When CaCoNiP2 (I-4m2) is calculated with PBEsol, the average volume per atom is 13.8 Å³/atom. When monoclinic TaSi5Ge6 (C2, #5) is calculated with r²SCAN, the average volume per atom is 22.2 Å³/atom. When Pr2SnGe2 (P4/mbm) is calculated with PBEsol, the average volume per atom is 23.7 Å³/atom. We ran PBEsol on trigonal In3BP3Sb (P3m1, #156) and found that its average volume per atom is 23.7 Å³/atom. When tetragonal KIn2CSb (P4mm, #99) (+1.5% (001) biaxial strain) is calculated with PBE, the average volume per atom is 29.6 Å³/atom. We ran PBEsol on trigonal Cd4Hg2SeS5 (P3m1, #156) (+1.5% (11-20) biaxial strain) and found that its average volume per atom is 25.8 Å³/atom. When LiGaS2 (Amm2) is calculated with PET-MAD-S 1.6 (machine-learned potential), the average volume per atom is 19.1 Å³/atom. As measured, LiGaS2 (Pna21) has a volume of 19.90 Å³/atom (diffraction). When tetragonal Fe4AsPCl2 (P4mm, #99) (+3% (001) biaxial strain) is calculated with PBE+D3(BJ), the average volume per atom is 17.6 Å³/atom. We ran PBEsol on tetragonal IrAg2CuAl2 (P-4m2, #115) (at 12 GPa) and found that its average volume per atom is 16.1 Å³/atom. We ran r²SCAN on orthorhombic PtCu5 (Cmmm, #65) and found that its average volume per atom is 12.2 Å³/atom. When hexagonal CO2 (P6_222, #180) (at 6 GPa) is calculated with AM05, the average volume per atom is 7.9 Å³/atom. When CO2 (Pa-3) at ambient pressure is measured, the volume is 14.82 Å³/atom (150 K, diffraction). When K2Na2OBr2 (I4/mmm) is calculated with SevenNet-l3i5 (machine-learned potential), the average volume per atom is 29.9 Å³/atom. When trirutile-type MgTa2O6 is calculated with PET-OMat-S (machine-learned potential), the average volume per atom is 11.7 Å³/atom. As measured, it has a volume of 11.38 Å³/atom (diffraction). When orthorhombic YAl3N4 (Cmmm, #65) is calculated with PBE, the average volume per atom is 10.1 Å³/atom. We ran PET-OMat-S (machine-learned potential) on hexagonal Cs2Mg3N2S (P6/mmm, #191) and found that its average volume per atom is 33.0 Å³/atom. When rhombohedral ordered Ta0.8Nb0.2C (R-3m, #166) (-1% (0001) biaxial strain) is calculated with PBE, the average volume per atom is 11.1 Å³/atom. We ran PBE on CuNbO3 (R-3c) and found that its average volume per atom is 11.3 Å³/atom. Experimentally, CuNbO3 (C2/m) has a volume of 13.54 Å³/atom (diffraction). We ran PBE on HfTi3NbN5 (R3m) and found that its average volume per atom is 10.3 Å³/atom. We ran r²SCAN on tetragonal ordered Zn0.5Hg0.5S (P4/mmm, #123) and found that its average volume per atom is 18.8 Å³/atom. When trigonal K2TeO3 (P-3, #147) (-1.5% (0001) biaxial strain) is calculated with PET-OMat-S+D3(BJ) (machine-learned potential), the average volume per atom is 19.7 Å³/atom. Experiment gives unstrained K2TeO3 (P-3) a volume of 20.11 Å³/atom (diffraction). When tetragonal TiGeO4 (P-42_1m, #113) is calculated with r²SCAN, the average volume per atom is 9.9 Å³/atom. We ran PBEsol on VOS (Cmmm) and found that its average volume per atom is 12.8 Å³/atom. When Pb3SeTe2 (C2/m) is calculated with PET-OMat-S (machine-learned potential), the average volume per atom is 33.6 Å³/atom. When CuAlF4 (Cmmm) (at 1 GPa) is calculated with PBEsol, the average volume per atom is 11.8 Å³/atom. We ran PBEsol on tetragonal Ta2Si3C5 (I-4m2, #119) and found that its average volume per atom is 11.9 Å³/atom. When fcc Pd (-0.5% axial strain in the [111] direction) is calculated with MEAM (force field), the average volume per atom is 14.7 Å³/atom. As measured, unstrained Pd (Fm-3m) has a volume of 14.71 Å³/atom (diffraction). We ran PBE+U on tetragonal Ag6MnO4 (P4_2/nmc, #137) and found that its average volume per atom is 15.7 Å³/atom. When orthorhombic BaB2C6 (Amm2, #38) is calculated with PET-OMat-S (machine-learned potential), the average volume per atom is 13.7 Å³/atom. When trigonal ZrGeSi2O8 (P3, #143) (at 8 GPa) is calculated with MACE-MPA-0 (machine-learned potential), the average volume per atom is 15.9 Å³/atom. When monoclinic In6ClBr5 (C2/m, #12) is calculated with r²SCAN, the average volume per atom is 30.7 Å³/atom. When rhombohedral LuScO3 (R3m, #160) (+1.5% axial strain in the [0001] direction) is calculated with rev-vdW-DF2, the average volume per atom is 13.3 Å³/atom. When monoclinic Ba2BiTaO6 (C2/m, #12) is calculated with MACE-MPA-0+D3(BJ) (machine-learned potential), the average volume per atom is 16.0 Å³/atom.